First-principles data

MoSe2Te2W (No. 6); DFT-LDA; density of states within about 0.4 eV of the Fermi level 0.316 states/eV per atom
Al3CdGaO8Zn (No. 2); MACE-MPA-0 (machine-learned potential); volume 10.6 Å³ per atom
In4Se3S (Cm), sheet, 2 layers; r2SCAN+D3(BJ) (remark: doubtful); electron affinity 4.37 eV
GeO4Sn(010) slab (No. 14), film thickness 9.4 Å; DFT (PBE); surface energy 0.88 J/m²
SSe3Sn2 (No. 8), free-standing 2D crystal, 2-layer; r2SCAN+D3(BJ) (remark: doubtful); electron affinity 5.17 eV
barium zirconium tin oxide Ba3ZrSn2O9 (No. 164); MACE-MPA-0 (machine-learned potential); volume 14.9 Å³ per atom
Ge2O8SiSn (No. 2); DFT (PBEsol); formation energy -1.98 eV per atom
cubic germanium telluride (No. 225); PET-MAD-S 1.6 (machine-learned potential); volume 26.6 Å³ per atom [measured: volume 27.27 Å³/atom (diffraction)]